DFT results

crystal; symmetry; system; theory; remark; result; experiment
Sr2Rh2Pt; Immm; -; PBEsol; -; V/N 21.9 Å³ per atom; -
AuRuCa2O6; R3; -; MACE-MPA-0 (machine-learned potential); -; V/N 13.2 Å³ per atom; -
RhIrW6; Pm-3; -; PBEsol; -; bulk modulus B0 327 GPa; -
CrRbSe2O8; P-3; using the RbCrS2O8 cell parameters; r2SCAN; -; "average nearest-neighbour interatomic distance 1.775 angstrom; avg. NN distance at the Se site (4 neighbors) 1.652 angstrom"; -
Ga5As2P3; I-4m2; -; PET-MAD-S 1.6 (machine-learned potential); -; V/N 21.2 Å³ per atom; -
Sn3Bi4O12; I4/mmm; using the Bi4Ti3O12 cell parameters; rev-vdW-DF2; -; hole effective mass mh* harmonically averaged over directions 1.227 m_e; -
γ-MoC; P-6m2; -; TM; -; V/N 10.3 Å³ per atom; -
AgNi2Sc3; P4/mmm; biaxially strained by +2.4% in the (100) plane; LAK; -; N(E) within ~0.2 eV of EF 0.671 states/eV per atom; -
PbGe2Br6; C2/m; -; SevenNet-l3i5 (machine-learned potential); without LO-TO splitting; maximum zone-center phonon frequency (no LO-TO splitting) 213 1/cm; -
Cu5Au2Al; I4/mmm; -; PBEsol; without LO-TO splitting; maximum zone-center phonon frequency (no LO-TO splitting) 297 1/cm; -
Au3Cu3Pd2; P2/m; -; MACE-MPA-0 (machine-learned potential); -; "G_VRH 39.53 GPa; Young's modulus (Voigt–Reuss–Hill average) 108.3 GPa; ν (Hill average) 0.370; polycrystalline longitudinal sound velocity 3.773 km s⁻¹; transverse wave speed cT in a polycrystalline solid 1.715 km s⁻¹; Debye temperature ΘD from the average sound velocity 231.6 K"; -
molybdenum; -; +2.4% strain along the [001] axis, no transverse cell relaxation; AM05; doubtful; strain-induced change in total energy 13.03 meV atom⁻¹; -
Al4In2CdLa; P4/mmm; -; HSE12s; -; theoretical band gap 0.00 eV; -
infinite-layer NiGdO2; -; pressurized to 8 GPa; r2SCAN; -; net spin moment 1.99 μ_B/atom; -
YGG (yttrium gallium garnet); -; -; r2SCAN; -; minimum optical phonon frequency ω_min at the Γ point (imaginary modes negative) 105.0 1/cm; -
PtPdFe4B4; P4/m; ferromagnetic; WC; -; net spin moment 0.73 μ_B/atom; -
HgSnPbSe3; P2_1/m; -; SevenNet-0 (machine-learned potential); -; V/N 31.2 Å³ per atom; -
BaCaCdAs2; Cmc21; -; r2SCAN; -; hole effective mass mh* harmonically averaged over directions 0.268 m_e; -
C10H6As4Se4; Fmmm; -; r2SCAN+D3(BJ); -; "mass density 2.965 g/cm^3; average nearest-neighbour interatomic distance 1.448 angstrom; lattice parameter a 7.320 angstrom; b lattice parameter 10.70 angstrom; c 21.22 angstrom; d_avg (Se site to first-shell neighbours) 1.470 angstrom"; -
Mn; P63/mmc; at 10 GPa; LDA; -; N(E) within ~0.2 eV of EF 1.308 states/eV per atom; -
ZrNiGe; Pnma; +3% uniaxial strain along [100]; PBEsol+DMFT; -; "largest lasting magnetic moment of any d shell in the paramagnetic regime 0.029 μ_B; largest instantaneous d-electron local moment 1.014 μ_B; effective mass enhancement 1.166"; -
La3O; R-3c; -; vdW-DF2; -; N(E) within ~0.2 eV of EF 1.346 states/eV per atom; -
C2I4O2Pt2; C2/c; pressurized to 2 GPa; r2SCAN0; -; theoretical band gap 3.35 eV; -
V2LuLaO8; I-4m2; biaxially strained by -0.8% in the (100) plane; r2SCAN; -; electron effective mass 1.22 m_e; -
C26H8Br2F14N2O4; P-1; -; HSE06+D3(BJ); -; "theoretical minimum direct energy gap 2.531 eV; G_VRH 2.68 GPa; Young's modulus (Voigt–Reuss–Hill average) 7.30 GPa; ν (Hill average) 0.361"; -
CsRb3P2Br10; Pmm2; on the lattice of CsRb3P2Cl10; HSE06; -; "theoretical minimum direct energy gap 3.279 eV; G_VRH 9.25 GPa; Young's modulus (Voigt–Reuss–Hill average) 24.17 GPa; ν (Hill average) 0.307; polycrystalline longitudinal sound velocity 2.888 km s⁻¹; transverse wave speed cT in a polycrystalline solid 1.525 km s⁻¹"; -
Zr2Hf2CN3; P3m1; +3% biaxial strain in (0001), no Poisson relaxation; MACE-MPA-0 (machine-learned potential); -; "strain-induced change in total energy 40.98 meV atom⁻¹; half-trace of the in-plane stress tensor (compression negative) 16.77 GPa"; -
NiPt2RhMo4; Amm2; -; r2SCAN; -; N(E) within ~0.2 eV of EF 0.960 states/eV per atom; -
C8H4N2S2; P2_1/c; pressurized to 4 GPa; LDA; doubtful; electron effective mass 3.94 m_e; -
carbon disulfide; P4_2/mnm; pressurized to 0.5 GPa; r2SCAN+D3(BJ); -; minimum optical phonon frequency ω_min at the Γ point (imaginary modes negative) 63.67 1/cm; -
CaCdNb4O12; C2/m; -1.5% uniaxial strain along [010]; r2SCAN; doubtful; hole effective mass mh* harmonically averaged over directions 1.713 m_e; -
mercury sulfide; P3m1; -; Stillinger-Weber (force field); -; V/N 25.1 Å³ per atom; HgS (F-43m): volume = 25.05 Å³/atom (diffraction)